Q: What does DFT-PBEsol give for B2NP (P3m1) (remark: doubtful: the gap is so narrow that the bands may be crossed or inverted)?
A: The calculated band gap is 0.10 eV.

Task: estimate the DFT-PBE result for cubic boron arsenide (F4̄3m).
Answer: calculated band gap 1.21 eV
Experimentally, BAs (F-43m) has a band gap of 1.82 eV (cubic (zinc blende), single crystal, 300 K, UV-visible absorption).

Task: estimate the DFT-r2SCAN result for fluorite-type SrCl2 (Fm-3m) (-4.5% uniaxial strain along [111]).
Answer: energy relative to the unstrained cell 5.774 meV/atom and uniaxial stress, positive in tension -1.364 GPa

Task: estimate the DFT (LDA) result for A7 antimony.
Answer: highest zone-centre vibration of the computed cell 137.1 cm⁻¹